Compound & Space group & System & measured & Functional & Remark & Result \\
\hline
ScPd$_5$S & P4/mmm, No. 123 & - & - & GGA-PBEsol & - & lowest optical phonon at the zone centre (negative if imaginary) 95.40 cm⁻¹; resistivity from phonons at 300 K (in the basal plane) 47.20 μΩ cm; resistivity from phonons at 300 K (along c) 39.61 μΩ cm; electron-phonon coupling constant λ 0.310; electrons' mean free path at 300 K 5.865 nm \\
ordered InAs$_{0.8}$Sb$_{0.2}$ & I-4m2, No. 119 & - & - & GGA-PBEsol & - & bulk modulus 53 GPa \\
ZrSn$_2$S$_2$Se$_4$ & C2/m, No. 12 & at 1 GPa & - & rVV10 & - & lowest optical phonon at the zone centre (negative if imaginary) 24.43 cm⁻¹ \\
Ta$_2$Se & P4/nmm, No. 129 & uniaxial [110] strain of -2.4%, laterally clamped & - & r2SCAN+D3(BJ) & - & lowest optical phonon at the zone centre (negative if imaginary) 46.58 cm⁻¹ \\
ordered Ba$_{0.5}$Sr$_{0.5}$LaZn$_2$Si$_2$ & C2/m, No. 12 & - & - & r2SCAN+SOC & - & formation energy -0.61 eV/atom \\
Ti2Ge2O7 & C2/m & - & - & PBEsol+SOC & - & net magnetic moment 0.05 μB/atom \\
IrSe2 & P42/mnm & - & IrSe2 (Pnma): volume = 19.35 Å³/atom (diffraction) & rev-vdW-DF2 & - & volume 21.1 Å³/atom \\
RbNaCdSe$_2$ & I-4m2, No. 119 & - & - & r2SCAN meta-GGA & - & lattice constant a 4.504 Å; lattice constant c 14.48 Å; density 4.282 g/cm³; mean distance to the nearest neighbour 2.962 Å \\
BaRh2Ga & R-3m & - & - & GGA-PBEsol & - & density of states within about 0.2 eV of the Fermi level 0.708 states/eV per atom; mean Fermi velocity 3.647 10⁵ m/s; shear modulus (Hill average) 27.60 GPa; Young's modulus (Hill average) 73.90 GPa; elastic constant C11 180.4 GPa; elastic constant C12 93.91 GPa \\
ordered Ga$_{0.5}$Al$_{0.5}$P & P-4m2, No. 115 & at 4.5 GPa & - & GFN1-xTB (tight binding) & - & volume 20.7 Å³/atom \\
Rb$_2$KAu$_3$Bi$_2$ & R-3m, No. 166 & - & - & MACE-MPA-0 (machine-learned potential) & - & formation energy -0.36 eV/atom \\
NiPt2 & I4/mmm & - & - & EAM (force field) & - & volume 13.4 Å³/atom \\
Ni$_2$GaZn & P6$_3$/mmc, No. 194 & - & - & r2SCAN meta-GGA & - & resistivity from phonons at 300 K (in the basal plane) 9.298 μΩ cm; resistivity from phonons at 300 K (along c) 15.85 μΩ cm; electron-phonon coupling constant λ 0.352; electrons' mean free path at 300 K 8.314 nm \\
RbMgSb & P4/nmm & at 1 GPa & - & GGA-PBEsol & - & volume 31.9 Å³/atom \\
Pb$_5$C$_3$Ge$_2$ & I-4m2, No. 119 & - & - & HISS & - & volume 22.5 Å³/atom \\
In$_6$Bi$_2$SbTe$_2$Se & Cm, No. 8 & - & - & PET-MAD-S 1.6 (machine-learned potential) & doubtful: the cell and its end members may not have kept one structure & energy of mixing from In6Sb3Te2Se and In6Bi3Te2Se in the C2/m structure -0.394 meV/atom \\